Computed values

crystal & space group & case & measured & functional & remark & result \\
\hline
NiPd & R$\bar{3}$m & - & - & GGA-PBE & - & net magnetic moment 0.53 μB/atom \\
AlGaAs$_2$ & P$\bar{4}$m2 & ε$_{biax}$ = +1.6% in the (001) plane, all other strains zero & - & GFN1-xTB (tight binding) & - & energy relative to the unstrained cell 4.767 meV/atom; mean in-plane stress, positive in tension 1.960 GPa \\
SnSO$_5$ & Pnma & same cell size and shape as TiSO$_5$ & - & r²SCAN & doubtful & hole mass (harmonic mean over directions) 1.527 m_e \\
Zn$_8$S$_3$Se$_3$Te$_2$ & P3m1 & - & - & PET-OMat-S (machine-learned potential) & - & volume 23.7 Å³/atom \\
Ga2Se2Te & - & sheet, on the lattice of Sb2Se2Te & - & revPBE & - & theoretical band gap 0.00 eV \\
YCu2InO4 & P-3m1 & - & - & GGA-PBEsol & - & mean electron effective mass 0.47 m_e \\
NaScW$_2$O$_8$ & I$\bar{4}$ & - & - & GGA-PBEsol & doubtful: it includes the strain energy of another functional's geometry & formation energy -2.47 eV/atom \\
TiTaNbC$_3$ & P$\bar{3}$m1 & under 8 GPa & - & SevenNet-0 (machine-learned potential) & - & volume 10.7 Å³/atom \\
CdSnSiGeO$_7$ & P1 & -2.4% uniaxial strain parallel to [010] & - & mBJ & - & mean electron effective mass 0.40 m_e \\
TiWCP & R3m & ε$_{biax}$ = +3.6% in the (10$\bar{1}$0) plane, all other strains zero & - & GGA-PBEsol & - & mean distance to the nearest neighbour 2.231 Å; shortest distance from Ti to its first shell of neighbours 2.111 Å; longest distance from Ti to its first shell of neighbours 2.142 Å \\
CoPdSi$_2$ & P2$_1$ & +1% (001) biaxial strain & - & GGA-PBEsol & - & lattice constant a 4.636 Å; lattice constant b 4.658 Å; lattice constant c 4.549 Å; density 7.492 g/cm³; mean distance to the nearest neighbour 2.382 Å; shortest distance from Co to its first shell of neighbours 2.351 Å \\
MnPdCo$_2$Ni$_4$ & Pmm2 & - & - & GGA-PBEsol & - & density of states within about 0.2 eV of the Fermi level 1.517 states/eV per atom; spin polarisation near the Fermi level -22.93 %; largest spin moment on one atom 2.627 μB \\
Mn$_2$P$_2$S$_3$Se$_3$ & R3 & +0.5% (0001) biaxial strain & - & r²SCAN+rVV10 & - & lattice constant a 6.229 Å; lattice constant c 19.64 Å; density 3.811 g/cm³; mean distance to the nearest neighbour 2.213 Å; shortest distance from Mn to its first shell of neighbours 2.614 Å; longest distance from Mn to its first shell of neighbours 2.719 Å \\
ZrSnSSe$_3$ & P3m1 & +1% (0001) biaxial strain & - & r²SCAN & - & theoretical band gap 0.67 eV \\
Ti (titanium) & P6/mmm & +3% (10$\bar{1}$0) biaxial strain & unstrained Ti (P63/mmc): volume = 17.66 Å³/atom (diffraction) & GFN1-xTB (tight binding) & - & volume 18.8 Å³/atom \\
Na3CuO3 & P42/mnm & - & - & B3LYP & - & theoretical smallest direct gap 3.067 eV \\